compound & symmetry & method & heat of formation [eV/atom] & measured \\
\hline
CdSc2S4 thiospinel & - & r2SCAN+rVV10 & -1.83 & - \\
LiNbTe2 & P63/mmc & r2SCAN+rVV10 & -0.78 & - \\
FeCoP4 & P2_1/c & r2SCAN & -0.46 & - \\
CeIr2Be2 & I4/mmm & r2SCAN & -0.56 & - \\
Pt3B & Cm & r2SCAN & -0.23 & - \\
YSI & Pmmn & HSE06+D3 & -2.06 & - \\
AgSc4InS8 & F-43m & r2SCAN & -1.75 & - \\
NdPtSi & I4_1md & r2SCAN & -1.24 & - \\
YOF & Fddd & PBEsol & -3.91 & YOF (R-3m): formation enthalpy = -1235 kJ/mol (powder, 298 K, oxide melt drop solution calorimetry) \\
Li3TcO5 & P-1 & r2SCAN+rVV10 & -1.91 & - \\
PdAgZn2 & Fm-3m & r2SCAN & -0.30 & - \\
Rh4Ga3Ge & Im-3m & r2SCAN & -0.60 & - \\
HfBe & Pm-3m & r2SCAN+rVV10 & -0.11 & - \\
TlCu4Ga3Cl16 & C222 & r2SCAN & -1.02 & - \\
ThN2H2 & Pnma & r2SCAN+rVV10 & -1.10 & - \\
BaPd2Ag & R-3m & r2SCAN & -0.49 & - \\
AlSi38BC38N2 & Pm & r2SCAN & -0.32 & - \\
SrLaBrF4 & R3m & r2SCAN+D3 & -4.01 & - \\
SrRe2P2 & I4/mmm & r2SCAN & -0.57 & - \\
Li2Ni2O3 & Pmmm & r2SCAN & -1.43 & - \\
BiSF & P21/m & r2SCAN+rVV10 & -1.43 & - \\
BiPtI & P-3m1 & r2SCAN+rVV10 & -0.24 & - \\
Pd7Au2Bi & C2/m & r2SCAN+rVV10 & -0.17 & - \\
K2Ag3Ca3Br11 & Cm & r2SCAN+rVV10 & -1.64 & - \\
TlVO2(SeO3) & Pna2_1 & r2SCAN & -1.61 & - \\
ScAlCO & R-3m & r2SCAN+rVV10 & -1.95 & - \\
BaCu4Se3 & P4/mmm & r2SCAN & -0.65 & - \\
full-Heusler Rh2MnGe & - & r2SCAN & -0.59 & - \\
CoCuGa3 & P3m1 & r2SCAN & -0.19 & - \\
CsTeF5 & Pnma & r2SCAN & -2.56 & - \\
Cs2Li3GaO4 & Ibam & r2SCAN & -1.92 & - \\
Cu3TaTe4 & P-43m & r2SCAN+rVV10 & -0.29 & - \\